Calculated properties

PET-OMAD-S (machine-learned potential) run on YSc₄N₅ (space group R3̄m) finished: mean atomic volume = 11.8 Å^3/atom
r2SCAN+rVV10 run on Cu (copper) (space group Fm3̄m) finished: mean atomic volume = 11.3 Å^3/atom [measured: volume 11.81 Å³/atom (diffraction)]
GGA-PBEsol run on Ge2N2O (space group Cmc21), +1% biaxial strain in the (001) plane finished: mean atomic volume = 14.1 Å^3/atom [measured: unstrained Ge2N2O (Cmc21): volume 13.68 Å³/atom (diffraction)]
PET-OMAD-S+D3(BJ) (machine-learned potential) run on cubic barium titanate finished: mean atomic volume = 12.3 Å^3/atom [measured: volume 12.86 Å³/atom (diffraction)]
PET-OMat-S (machine-learned potential) run on tetragonal lead titanate (space group P4mm), +2.4% biaxial strain in the (100) plane finished: mean atomic volume = 14.5 Å^3/atom [measured: unstrained PbTiO3 (P4mm): volume 12.68 Å³/atom (298 K, diffraction)]
GGA-PBE run on Ta₂Mo₂GeSi₇ (space group P4mm) finished: mean atomic volume = 14.4 Å^3/atom
PET-OMat-S (machine-learned potential) run on AgRu₃ (space group Pm3̄m) finished: mean atomic volume = 14.6 Å^3/atom
LDA run on CdZn₃S₃Se (space group Cm) finished: mean atomic volume = 20.6 Å^3/atom
GGA-PBEsol run on ordered InP₀.₅As₀.₅ (space group Pm), +1% biaxial strain in the (001) plane finished: mean atomic volume = 27.1 Å^3/atom
SevenNet-l3i5 (machine-learned potential) run on ScGaN2 (space group R-3m) finished: mean atomic volume = 10.7 Å^3/atom
rVV10 run on wurtzite gallium phosphide, +1.2% uniaxial strain along [11-20] finished: mean atomic volume = 21.3 Å^3/atom [measured: unstrained GaP (F-43m): volume 20.24 Å³/atom (diffraction)]
GGA-PBEsol run on TiVMn₂B₂ (space group Fmm2) finished: mean atomic volume = 9.7 Å^3/atom
LDA run on Sr₂HfRuO₆ (space group P4/mbm) finished: mean atomic volume = 12.2 Å^3/atom
SevenNet-l3i5 (machine-learned potential) run on Na₂LiS₃ (space group Amm2), +1% biaxial strain in the (001) plane finished: mean atomic volume = 21.5 Å^3/atom
GFN1-xTB (tight binding) run on ordered Al₀.₇₅Ga₀.₂₅P (space group P4̄3m), -1.6% biaxial strain in the (111) plane finished: mean atomic volume = 21.2 Å^3/atom
GGA-PBE run on TmCo₄Ge₂ (space group P4₂/mnm) finished: mean atomic volume = 13.7 Å^3/atom
GGA-PBE run on LuOs₃B₂ (space group P6/mmm), -1.6% biaxial strain in the (10-10) plane finished: mean atomic volume = 13.0 Å^3/atom [measured: unstrained LuOs3B2 (P6/mmm): volume 13.16 Å³/atom (diffraction)]
r²SCAN run on PbMg₂SeTe₂ (space group Imm2), -1% uniaxial strain along [010] finished: mean atomic volume = 35.3 Å^3/atom
PET-OMat-S (machine-learned potential) run on TiWO5 (space group Amm2), -1.2% biaxial strain in the (001) plane finished: mean atomic volume = 13.2 Å^3/atom
MACE-MPA-0 (machine-learned potential) run on spinel V₃O₄, +2.4% biaxial strain in the (001) plane finished: mean atomic volume = 11.7 Å^3/atom
PET-MAD-S 1.6 (machine-learned potential) run on GeSi5N8 (space group I-4), +2.25% biaxial strain in the (100) plane finished: mean atomic volume = 10.0 Å^3/atom
LDA run on TiSiN₂O (space group Cc), +1.2% biaxial strain in the (001) plane finished: mean atomic volume = 14.0 Å^3/atom
GGA-PBE run on SnPbCd2Zn4Te8 (space group Pm), +1.2% biaxial strain in the (010) plane finished: mean atomic volume = 34.4 Å^3/atom
SevenNet-0 (machine-learned potential) run on Fe₂CoNi₅ (space group Pmmm) finished: mean atomic volume = 11.1 Å^3/atom
r²SCAN run on GaCdInO₄ (space group R3m) finished: mean atomic volume = 12.7 Å^3/atom
revTPSS run on tetragonal strontium titanate (space group I4/mcm) finished: mean atomic volume = 12.1 Å^3/atom [measured: volume 11.84 Å³/atom (diffraction)]
optB88-vdW run on MnBi2S4 (space group R-3m) finished: mean atomic volume = 24.1 Å^3/atom
r2SCAN+D3(BJ) run on ordered MoS₁.₅Se₀.₅ (space group P3m1) finished: mean atomic volume = 18.5 Å^3/atom
PET-MAD-S 1.6 (machine-learned potential) run on PtNiAl2 (space group Pmn21), -3% uniaxial strain along [010] finished: mean atomic volume = 13.5 Å^3/atom
PET-OMat-S (machine-learned potential) run on ordered Ta₀.₅Nb₀.₅N (space group Pmc2₁) finished: mean atomic volume = 13.2 Å^3/atom
PET-MAD-S 1.6 (machine-learned potential) run on GaVO₄ (gallium vanadate) (space group Pmc2₁), -1% biaxial strain in the (001) plane finished: mean atomic volume = 10.7 Å^3/atom
GGA-PBEsol run on FePtNi₆ (space group P4/mmm), +3% uniaxial strain along [100] finished: mean atomic volume = 11.2 Å^3/atom